DFT results

1. Cs2SbBr5 in I4mm, tetragonal: a photodiode's simulation (drift-diffusion, with HSE06's gap and AMSET on r2SCAN's bands) (remark: for evenly absorbed light, since the calculation absorbs none) bandwidth (BW) as a photodiode 0.17 GHz, photocurrent density at saturation 31.2 A/cm²
2. CdI2-type hafnium disulfide: r2SCAN+D4 r2SCAN phonon thermal conductivity in the a direction at 300 K from Boltzmann transport theory 18.57 W/(m K), b-axis lattice thermal conductivity at 300 K from the Boltzmann transport equation with r2SCAN 18.57 W/(m K), lattice contribution to the c-axis thermal conductivity at 300 K from Boltzmann transport theory at the r2SCAN level 1.97 W/(m K), four-phonon (4ph) share of scattering among the phonons responsible for heat transport at 300 K from the Peierls–Boltzmann equation in r2SCAN 7.0 %, phonon MFP at 50% of cumulative κL at 300 K from the Boltzmann transport equation with r2SCAN 84.0 nm, κL (avg., isotopically pure, 300 K, r2SCAN-BTE) 13.12 W/(m K)
3. OsGa3 in P42/mnm, (111) surface: r2SCAN surface energy γ 1.4 J/m2
4. ZnHf2C in P6_3/mmc, hexagonal: r2SCAN formation energy -0.6 eV/atom
5. magnesium aluminate spinel in Fd-3m, cubic, temperature: 300, grain: 20, mass of: Mg, mass: 109.8: Boltzmann equation in r2SCAN, with Mg's mass set to 109.8 share of κ_lat due to interband phonon tunnelling at 300 K (r2SCAN, Boltzmann equation, mass substitution on one element) 4.00 %, Γ_4ph/Γ_total of heat-carrying phonons at 300 K (r2SCAN, BTE, mass of one element changed) 2.0 %, phonon mean free path at 50% cumulative lattice thermal conductivity at 300 K (BTE, r2SCAN, one element's mass changed) 112.8 nm, BTE-calculated LTC along the a axis at 300 K using r2SCAN with one element assigned a different mass 26.91 W/(m K), b-axis lattice thermal conductivity at 300 K (BTE, r2SCAN) with the atomic mass of one element changed 26.91 W/(m K), κL along c at 300 K (r2SCAN BTE, mass of one atomic species changed) 26.91 W/(m K)
6. SnCu2Se2S in Cmc2_1, orthorhombic, temperature: 300: HSE06 BTE-calculated κ_latt in the direction of easiest heat flow at 300 K (DFT-HSE06) 5.68 W/(m K), orientation-averaged phonon thermal conductivity at 300 K excluding phonon-isotope scattering (BTE with the HSE06 hybrid functional) 5.13 W/(m K), fraction of the scattering of heat-carrying phonons arising from four-phonon (4ph) processes in an HSE06 Boltzmann transport calculation at 300 K 20.5 %, phonon mean free path at 50% cumulative lattice thermal conductivity at 300 K (BTE, HSE06) 257.2 nm, BTE-calculated a-axis lattice thermal conductivity κL at T = 300 K at the HSE06 level 4.88 W/(m K), lattice contribution to the thermal conductivity along b at 300 K (Boltzmann transport, HSE06 hybrid functional) 4.73 W/(m K)
7. Mg2Cu3SbO6 in R-3c, rhombohedral: r2SCAN lattice thermal conductivity along the most conductive direction at 300 K (BTE, r2SCAN) 17.73 W/(m K)
8. TmVO4 in I41/a, (213) surface: r2SCAN surface energy γ 1.1 J/m2
9. InZn3CuS5 in C222_1, orthorhombic: r2SCAN formation energy -0.8 eV/atom
10. NiIrB in Fdd2: r2SCAN modulus of rigidity 74 GPa, Young's modulus 202 GPa
11. InCuSiSe4 in I-4, tetragonal: r2SCAN modulus of rigidity 21 GPa, Young's modulus 53 GPa
12. orthorhombic lanthanum yttrium oxide in Pnma, orthorhombic: HSE06 computed smallest direct gap 6.33 eV, computed SOC-corrected band gap 6.31 eV
13. V2TaC in Cmcm, orthorhombic: r2SCAN average volume per atom 12 Å³/atom
14. TiCu3Zn in Cmcm: r2SCAN ρ 7.91 g/cm^3, decomposition energy (negative if stable) 22 meV/atom, E_coh per atom 3.70 eV/atom, total density of states (TDOS) at EF 0.28 per eV per atom
15. Sn3Ba in P6_3/mmc, hexagonal: r2SCAN bandwidth of hyperbolic dispersion 0.56 eV, chroma √(a*² + b*²) 4, L* value 81, a* value 4, b* (yellowness/blueness) -3, minimum principal-axis plasma energy ħω_p,min 2.65 eV
16. ScTe2 in Immm, orthorhombic: r2SCAN+rVV10 bulk modulus K 55 GPa
17. L12 Fe3Ni in Pm-3m, (111) surface: r2SCAN surface energy γ 2.3 J/m2
18. hexagonal Sc3In in P63/mmc: r2SCAN largest local moment 0.46 μB, net magnetization 0.24 T, spin polarization ratio at the Fermi energy (absolute value) 80 %, ferromagnetic stabilization energy relative to the lowest competing magnetic order 12 meV per magnetic atom; vs experimental value: ordered moment = 0.045 μB (for Sc, zero-field magnetization extrapolated to T = 0), saturation moment per atom = 0.045 μB (hexagonal)
19. silicon oxide phosphate(2-1-16) surface in R-3, rhombohedral: r2SCAN+rVV10 ionisation energy 8.2 eV
20. MnMgBi2O6 in C2/c, monoclinic: r2SCAN+U computed smallest direct gap 2.08 eV
21. double perovskite calcium orthotellurate: HSE06 formation energy -2.4 eV/atom
22. ammonium bromide phase IV: optB86b-vdW formation energy -0.5 eV/atom; vs experimental value: NH4Br (solid, Pm-3m): formation enthalpy = -270.8 kJ/mol (298 K)
23. langbeinite-type Be3Ca2Rb2F12: HSE06 computed smallest direct gap 9.17 eV
24. Er6C3Te2 in C2/m, monoclinic: r2SCAN (remark: 4f moments left out; the magnetic order is undecided) largest local moment 0.03 μB, net magnetization 0.06 T, spin polarization ratio at the Fermi energy (absolute value) 21 %